First-principles data

rSCAN predicts that trigonal PdNa2C2 (P-3m1) has a directionally averaged hole effective mass (harmonic mean) of 0.774 m0.
PBE predicts that MoB2 (P63/mmc) has an atomic volume of 9.6 A^3/atom. In experiments on MoB2 (P6/mmm), the volume is 8.36 Å³/atom (diffraction).
r2SCAN gives Al2ZrO5 (Cmcm) (+1% biaxial strain in the (001) plane) a unit-cell parameter a of 3.669 Å, a lattice parameter b of 9.630 Å, a lattice parameter c of 10.19 Å, a calculated density of 4.155 g/cm^3, a nearest-neighbor distance averaged over all atoms of 1.894 Å and a shortest Al–neighbor distance in the first coordination shell of 1.825 Å.
MACE-MPA-0 (machine-learned potential) predicts that orthorhombic Cs4PF (Pmn21) (biaxial ε_∥ = +3%, (001) plane) (remark: doubtful: it relaxed to a cell whose proportions differ from the given one's by over 8%) has an atomic volume of 51.9 A^3/atom.
GLLB-SC predicts that orthorhombic Al3InP2As2 (Pmm2) (-0.8% [100] uniaxial strain) has a directionally averaged hole effective mass (harmonic mean) of 0.315 m0.
PBEsol predicts that CaCl2-type calcium bromide (Pnnm) (uniaxial ε_[010] = +1%, ε_⊥ = 0) has a nearest-neighbor distance averaged over all atoms of 2.874 Å, a shortest Ca–neighbor distance in the first coordination shell of 2.874 Å and a maximum first-shell bond length around calcium of 2.901 Å.
r2SCAN gives tetragonal Sn2ZrBa3O9 (P4/mmm) an E_form of -2.89 eV per atom.
LDA gives orthorhombic boron nitride (Fmm2) (-1% [010] uniaxial strain) an energy difference ΔE with respect to the unstrained lattice of 0.213 meV atom⁻¹, a σ (uniaxial, tension positive) of -0.328 GPa and a directionally averaged hole effective mass (harmonic mean) of 0.893 m0.
rev-vdW-DF2 predicts that trigonal Zn2GeSe3 (P3m1) has a calculated minimum direct band gap of 1.211 eV.
PBE predicts that BiAl3O6 (Cm) has a calculated minimum direct band gap of 1.708 eV.
Stillinger-Weber (force field) gives tetragonal Zn2SeTe (P-4m2) an atomic volume of 25.6 A^3/atom.
BLYP gives NbMo3S7Se (P3m1) (+0.5% biaxial strain in the (0001) plane) (remark: doubtful) a DOS within ~0.4 eV of E_F of 0.194 states/eV per atom.
PBEsol gives tetragonal In5P2As2Sb (I-4m2) an E_form of -0.15 eV per atom.
LDA gives InGaO3 (R32) an E_form of -2.00 eV per atom.
MACE-MPA-0 (machine-learned potential) predicts that trigonal ZnCdS2 (P3m1) (biaxial ε_∥ = +2%, (10-10) plane) has an atomic volume of 23.6 A^3/atom.
PET-OMat-S (machine-learned potential) gives a two-dimensional crystal of GaInSe2 (remark: without LO-TO splitting) a highest Γ-point phonon frequency of 253 1/cm.
PBEsol predicts that orthorhombic zirconium disilicide (Fddd) has an atomic volume of 16.2 A^3/atom. As measured, ZrSi2 (Cmcm) has a volume of 16.71 Å³/atom (diffraction).
r²SCAN+D3(BJ) gives PHF2 (P212121) (-2% biaxial strain in the (001) plane) a unit-cell parameter a of 4.182 Å, a lattice parameter b of 5.975 Å, a lattice parameter c of 7.547 Å, a calculated density of 2.465 g/cm^3, a nearest-neighbor distance averaged over all atoms of 1.506 Å and a shortest F–neighbor distance in the first coordination shell of 1.598 Å.
SevenNet-l3i5 (machine-learned potential) gives rhombohedral AlLa2ScO6 (R3) an atomic volume of 13.6 A^3/atom.
PBE gives tetragonal NbHfSe4 (P-4m2) an E_form of -0.71 eV per atom.
PBEsol gives tetragonal ZrAl2BaO6 (I-42m) a directionally averaged hole effective mass (harmonic mean) of 0.969 m0.
PET-OMat-S (machine-learned potential) predicts that orthorhombic NiCo4Si10 (Immm) has a min. optical phonon freq. at Γ (imag. as negative) of 101.1 1/cm.
MACE-MPA-0 (machine-learned potential) gives tetragonal silica (I4/mmm) (biaxial ε_∥ = +1.5%, (001) plane) an energy difference ΔE with respect to the unstrained lattice of 4.050 meV atom⁻¹ and a mean in-plane stress σ_∥ (positive = tensile) of 2.427 GPa.
PBE+U predicts that tetragonal Hf2SnBaO6 (P4/mmm) (remark: doubtful) has a directionally averaged hole effective mass (harmonic mean) of 1.438 m0.
PBEsol predicts that tetragonal GaAgCs2Cl6 (P4/mmm) (3 GPa) has a ΔV/V_0 of -7.584 %.
PBE gives monoclinic NiPdIr2Si4 (Pm) a mean Ir-site bond distance (CN = 10) of 2.622 Å.
CHGNet 0.3.0+D3(BJ) (machine-learned potential) gives ceria (CeO2) (Fm-3m) (biaxial ε_∥ = +1.5%, (111) plane) an energy difference ΔE with respect to the unstrained lattice of 3.449 meV atom⁻¹ and a mean in-plane stress σ_∥ (positive = tensile) of 2.730 GPa.
PBE0@PBE predicts that aluminum arsenide (biaxial ε_∥ = -4.5%, (001) plane) has a calculated bandgap of 2.39 eV. In experiments on unstrained AlAs (F-43m), the band gap is 2.16 eV.
PBEsol predicts that Eu6ZnIn (P-6m2) has a calculated density of 7.544 g/cm^3, a nearest-neighbor distance averaged over all atoms of 3.381 Å, a unit-cell parameter a of 7.053 Å, a lattice parameter c of 5.580 Å and a mean Zn-site bond distance (CN = 12) of 3.464 Å.
PBE gives a two-dimensional crystal of TaLuS2Se2 (lattice parameters set to InTaS2Se2 values) a nearest-neighbor distance averaged over all atoms of 2.549 Å, a thickness d from the bottommost to the topmost atom of 2.957 Å and a mean Lu-site bond distance (CN = 5) of 2.731 Å.
SevenNet-l3i5 (machine-learned potential) predicts that orthorhombic NiPtSi2 (Pmn21) has an atomic volume of 13.8 A^3/atom.
PBE+D3(BJ) predicts that orthorhombic Ag2SO4 (Fddd) has an electron effective mass of 0.46 m0.